HfNi7 [P-6m2]; DFT-PBEsol; bulk modulus B$_{0}$ 209 GPa
ThSi2-type YSi2 [I41/amd]; DFT-r2SCAN; bulk modulus B$_{0}$ 92 GPa
monoclinic Mn$_{16}$GaGe [#12]; DFT-PBEsol; bulk modulus B$_{0}$ 266 GPa
orthorhombic Ni$_{3}$Au$_{2}$AgGe$_{2}$ [#38]; PET-OMat-S (machine-learned potential); bulk modulus B$_{0}$ 103 GPa
monoclinic BaCaRh$_{4}$In$_{2}$ [#10]; PET-OMat-S (machine-learned potential); bulk modulus B$_{0}$ 60 GPa
cubic CoAu$_{3}$ [#221], fixed CoPt$_{3}$ cell; EAM (force field); bulk modulus B$_{0}$ 279 GPa
SrRh2SiGe [Cm]; MACE-MPA-0 (machine-learned potential); bulk modulus B$_{0}$ 77 GPa
tetragonal Ca$_{2}$Ir$_{4}$ZnGa$_{3}$ [#115]; DFT-PBEsol; bulk modulus B$_{0}$ 131 GPa
cubic CrFe$_{4}$Rh [#216]; DFT-PBEsol (remark: doubtful); bulk modulus B$_{0}$ 202 GPa
rhombohedral Cd$_{5}$S$_{3}$SeTe [#160]; SevenNet-l3i5 (machine-learned potential); bulk modulus B$_{0}$ 64 GPa
CuIrNiAl [Pmmm]; PET-OMat-S (machine-learned potential); bulk modulus B$_{0}$ 194 GPa
BaSrSn2Se4 [P2/m]; DFT-r2SCAN; bulk modulus B$_{0}$ 47 GPa
cubic RhPtNiGa [#216]; DFT (LDA); bulk modulus B$_{0}$ 249 GPa
Sm-type metallic lithium; DFT-PBEsol; bulk modulus B$_{0}$ 14 GPa [measured: Li (Im-3m): bulk modulus = 12.4 GPa (from measured elastic constants)]
LiNaBi2Se4 [P2/m]; PET-OMat-S (machine-learned potential); bulk modulus B$_{0}$ 35 GPa
Al5GaSb5As [P1]; DFT-PBEsol; bulk modulus B$_{0}$ 56 GPa
δ-Pd$_{2}$Al$_{3}$; DFT-r2SCAN; bulk modulus B$_{0}$ 141 GPa
monoclinic Sr$_{2}$Mo$_{2}$CP$_{2}$ [#12]; MACE-MPA-0 (machine-learned potential); bulk modulus B$_{0}$ 79 GPa
cubic TaRu$_{3}$ [#221]; DFT-r2SCAN; bulk modulus B$_{0}$ 299 GPa
rock-salt LaS [Fm-3m]; DFT-PBEsol; bulk modulus B$_{0}$ 90 GPa [measured: bulk modulus = 89 GPa]
Ir3Co2 [Cmmm]; DFT-PBEsol; bulk modulus B$_{0}$ 312 GPa
tetragonal CuSbN$_{2}$ [#122]; PBEsol+D3; bulk modulus B$_{0}$ 138 GPa
cubic DyHgPb [#216]; MACE-MPA-0 (machine-learned potential); bulk modulus B$_{0}$ 43 GPa
trigonal BaSiV$_{2}$O$_{8}$ [#164]; DFT-PBEsol; bulk modulus B$_{0}$ 87 GPa
rhombohedral W$_{4}$V$_{3}$ [#166]; SevenNet-0 (machine-learned potential); bulk modulus B$_{0}$ 274 GPa
trigonal HfTi$_{2}$S$_{2}$Se$_{4}$ [#156], fixed HfZr$_{2}$S$_{2}$Se$_{4}$ cell; r2SCAN+D3(BJ); bulk modulus B$_{0}$ 21 GPa
hexagonal Pt$_{2}$Zn [#194]; PET-OMat-S (machine-learned potential); bulk modulus B$_{0}$ 189 GPa
cubic CrMn$_{2}$Pt [#225]; DFT-r2SCAN (remark: doubtful: the run may have ended in a false, metastable or unconverged electronic or spin state); bulk modulus B$_{0}$ 138 GPa
rhombohedral BiIn$_{2}$FeO$_{6}$ [#146]; DFT-PBEsol (remark: not the ground state); bulk modulus B$_{0}$ 157 GPa
tetragonal Zr$_{2}$PtNi$_{3}$In$_{2}$ [#115]; DFT-HSE06; bulk modulus B$_{0}$ 157 GPa
LiSc4Co2 [R-3m], on the lattice of LiSc4Ir2; DFT-PBEsol; bulk modulus B$_{0}$ 61 GPa
trigonal Mg$_{2}$Sn$_{4}$CN [#164]; PET-OMAD-S (machine-learned potential); bulk modulus B$_{0}$ 54 GPa